DFT results

At the vdW-DF2 level, GaBN2 (space group P-4m2) shows a directional harmonic mean hole mass ⟨1/mh*⟩⁻¹ of 0.583 m0.

According to hybrid DFT (HSE06), tetragonal Zr2Ti2BiSb (space group I4mm, tetragonal) has a lowest zone-center optical phonon frequency (negative if imaginary) of 76.50 1/cm.

At the DFT (r2SCAN) level, Ba4Sr6PdPt (space group Pmmm) (remark: doubtful: it includes the strain energy of another functional's geometry) shows an enthalpy of formation of -0.28 eV atom⁻¹.

At the hybrid DFT (HSE06) level, rhombohedral Fe3PtSi4 (space group R3, rhombohedral) shows a magnetization M of 0.27 Bohr magnetons per atom.

According to HSEsol, C7F5N (space group Pc) has a theoretical Eg^dir of 4.870 eV.

According to hybrid DFT (HSE06), monoclinic Sc5SiSeS3 (space group Cm, monoclinic) (ε_biax = -3.6% in the (010) plane) has a V/N of 17.5 Å^3/atom.

According to hybrid DFT (HSE06), rhombohedral AgHoO2 (space group R-3m, rhombohedral) (remark: not the ground state) has a theoretical energy gap of 2.43 eV.

At the hybrid DFT (HSE06) level, tetragonal Fe4IrPdGe2 (space group P-4m2, tetragonal) (remark: doubtful: it relaxed to a cell whose proportions differ from the given one's by over 8%) shows a V/N of 13.3 Å^3/atom.

According to DFT-PBEsol, Hf2TiMo3C2 (space group P3m1) (on the lattice of Hf2TiCr3C2) has a theoretical energy gap of 0.00 eV.

According to PET-OMAD-S (machine-learned potential), orthorhombic BaBiCuTe3 (space group Cmcm, orthorhombic) has a V/N of 30.8 Å^3/atom.

At the HISS level, tetragonal HfCoGa5 (space group P4/mmm, tetragonal) shows a V/N of 15.5 Å^3/atom.

At the HISS level, trigonal Ta2Ti2Cu3 (space group P3m1, trigonal) shows a density of electronic states g(E) within roughly 0.2 eV on either side of the Fermi level of 0.673 states/eV per atom.

At the MACE-MPA-0 (machine-learned potential) level, rhombohedral Fe4CoGa2 (space group R-3m, rhombohedral) (remark: without LO-TO splitting) shows a highest phonon wavenumber at q = 0 (without LO–TO splitting) of 230 1/cm.

According to DFT-PBEsol, tetragonal GaAl4As2Sb3 (space group I-4m2, tetragonal) (ε_biax = -1% in the (001) plane) has a V/N of 26.4 Å^3/atom.

At the r2SCAN+D3(BJ) level, rhombohedral CB4Cl6O (space group R3m, rhombohedral) (remark: doubtful) shows an electron band mass of 2.28 m0.

At the GFN1-xTB (tight binding) level, trigonal Pb5MgSe3Te3 (space group P3m1, trigonal) shows a V/N of 27.0 Å^3/atom.

At the rVV10 level, triclinic C4H5BrN2O (space group P-1, triclinic) (P = 2 GPa) shows a V/N of 9.7 Å^3/atom. In experiments on C4H5BrN2O (P-1) at ambient pressure, the volume is 11.53 Å³/atom (293 K, diffraction).

At the DFT-PBEsol level, MoVSi (space group Pnma) shows a V/N of 13.5 Å^3/atom.

According to optB88-vdW, NaSbO3 (space group Cmcm) has an electron band mass of 0.46 m0.

According to PBE0, monoclinic GaAlBSb3 (space group Cc, monoclinic) (P1-type order, 71% pairs of dissimilar atoms) (remark: doubtful: it includes the strain energy of another functional's geometry) has an energy relative to the ordered Cm structure of -20.81 meV/atom.

According to DFT (r2SCAN), tetragonal SnSi4 (space group I-4m2, tetragonal) (ε_biax = -2% in the (001) plane) has a strain energy Es of 8.918 meV/atom and an average of the two in-plane principal stresses (tension taken as positive) of -3.231 GPa.

According to DFT (r2SCAN), LuTiTaO6 (space group P-31c) has a directional harmonic mean hole mass ⟨1/mh*⟩⁻¹ of 1.704 m0.

At the DFT-PBEsol level, chalcopyrite AgInS2 (space group I-42d, tetragonal) (ε_biax = +0.75% in the (001) plane) shows a strain energy Es of 0.382 meV/atom and an average of the two in-plane principal stresses (tension taken as positive) of 0.339 GPa.

At the hybrid DFT (HSE06) level, tetragonal Y5Se4S (space group I4/mmm, tetragonal) shows a theoretical energy gap of 0.00 eV.

At the MS2 level, rutile VO2 (shear strain of +2.25% between the [110] and [001] directions) shows a magnetization M of 0.33 Bohr magnetons per atom.

At the HSE06@PBE level, tetragonal TlInTe2 shows a theoretical Eg^dir of 1.099 eV.

At the rMS-RPBEl level, rhombohedral CoZrO3 (space group R-3, rhombohedral) shows a maximum local spin moment of 2.678 Bohr magnetons.

At the EAM (force field) level, rhombohedral Co2Ag2Cu3 (space group R3m, rhombohedral) shows a B0 of 129 GPa.

According to DFT (r2SCAN), tetragonal Rb2FeF5 (space group P4/mmm, tetragonal) has a V/N of 18.9 Å^3/atom. Measurements on Rb2FeF5 (Pnma) find a volume of 16.48 Å³/atom (diffraction).

At the DFT (r2SCAN) level, tetragonal TaZrInAl (space group P4mm, tetragonal) shows a density of 8.983 g/cm³, a nearest-neighbor distance averaged over all atoms of 2.899 Å, a lattice parameter a of 2.992 Å, a unit-cell parameter c of 8.549 Å and an average distance from the Ta site to its 12 nearest neighbors of 2.968 Å.

According to DFT-PBEsol, monoclinic LiLa2TaO6 (space group P21/c, monoclinic) (P = 3 GPa) (remark: doubtful) has a directional harmonic mean hole mass ⟨1/mh*⟩⁻¹ of 1.402 m0.

At the SCAN+rVV10 level, trigonal Mg2Al2Se5 (space group P-3m1, trigonal) (P = 3 GPa) shows an electron band mass of 0.39 m0.